First-principles data

| formula | space group | functional | cell volume per atom [Å^3/atom] | experiment |
|---|---|---|---|---|
| Sb2Se3 | Pnma | PET-OMAD-S+D3(BJ) (machine-learned potential) | 24.6 | volume = 27.09 Å³/atom (diffraction) |
| TaVSe5 | Pm | MACE-MPA-0+D3(BJ) (machine-learned potential) | 27.0 | - |